DFT results

Within r2SCAN, GaPO₃S [P1, #1] is found to have a calculated least direct gap of 4.44 eV.

Within r2SCAN+rVV10, platinum chromium selenide (Pt₂CrSe₆) [C2/m, #12] is found to have a states at the Fermi level of 0.40 per eV per atom.

Within r2SCAN, TiV₅Pt₂ intermetallic [P4̄m2, #115] is found to have an electrons per atom (filled shells, Ti 3d) of 3.0, a band centre from the Fermi level (filled shells, Ti 3d) of -2.07 eV, an electrons per atom (filled shells, V 3d) of 3.9, a band centre from the Fermi level (filled shells, V 3d) of -1.83 eV, an electrons per atom (filled shells, Pt 5d) of 8.7 and a band centre from the Fermi level (filled shells, Pt 5d) of -4.85 eV.

AgCuInGaSe₄ [I4̄, #82] was studied in r2SCAN+rVV10, where its bulk modulus equals 63 GPa.

Within r2SCAN, Cu2ZnO4 [I41/a] is found to have an elastic constant (C16) of -2.7 GPa.

SrYbH₂Cl₂ [P4mm, #99] was studied in r2SCAN shifted to the HSE06 gap, where its refractive index at 589 nm (across c) equals 1.99 and its refractive index at 589 nm (along c) equals 1.96.

Within r2SCAN+rVV10, In3BiTe [P21/m] is found to have a mean Bader charge (In) of 0.38 e, a mean Bader charge (Bi) of -0.39 e and a mean Bader charge (Te) of -0.75 e.

Within r2SCAN, BaMgPdAu intermetallic [R3m, #160] is found to have an electrons per atom (filled shells, Ba 5p) of 6.0, a band centre from the Fermi level (filled shells, Ba 5p) of -13.85 eV, an electrons per atom (filled shells, Pd 4d) of 9.7, a band centre from the Fermi level (filled shells, Pd 4d) of -2.55 eV, an electrons per atom (filled shells, Au 5d) of 9.8 and a band centre from the Fermi level (filled shells, Au 5d) of -4.78 eV.

RbPbSmBr6 [P-31c] was studied in r2SCAN+rVV10, where its electron density of states mass equals 13 m_e, its effective density of conduction states at 300 K equals 1.2e+21 per cm³, its distance to the next conduction band equals 0.00 eV, its hole mass equals 9.3 m_e, its hole density of states mass equals 14 m_e and its effective density of valence states at 300 K equals 1.3e+21 per cm³.

C16 Zr₂Ni [I4/mcm, #140] was studied in r2SCAN, where its volume equals 18.3 Å³/atom. Measurements on it find a volume of 18.32 Å³/atom (diffraction).

sodium zinc ruthenium oxide (Na₃Zn₂RuO₆) [C2/m, #12] was studied in HSE06, where its calculated band gap equals 2.50 eV.

ScNbO₄ (scandium orthoniobate) [C2/c, #15] was studied in r2SCAN, where its electron effective mass equals 1.90 m_e.

rubidium neptunium tin selenide (Rb₃Np₃SnSe₈) [P2/m, #10] was studied in r2SCAN+rVV10, where its magnetisation equals 0.26 T and its spin polarisation at Fermi level equals 86 %.

Fr2TlFeO4 [I-4] was studied in HSE06, where its sizes of the largest moments within atomic spheres (Fe) equals 3.78 μB and its sizes of the largest moments within atomic spheres (O) equals 0.13 μB.

rubidium lanthanum plutonium oxide (Rb₃La₂PuO₆) [C2/m, #12] was studied in r2SCAN+U, where its magnetic moment equals 0.00 μB/atom.

Within r2SCAN, Hf₂Pd₃Pt intermetallic [P4mm, #99] is found to have a mean Bader basin volume (Hf) of 12.6 Å³, a mean Bader basin volume (Pd) of 18.5 Å³ and a mean Bader basin volume (Pt) of 20.8 Å³.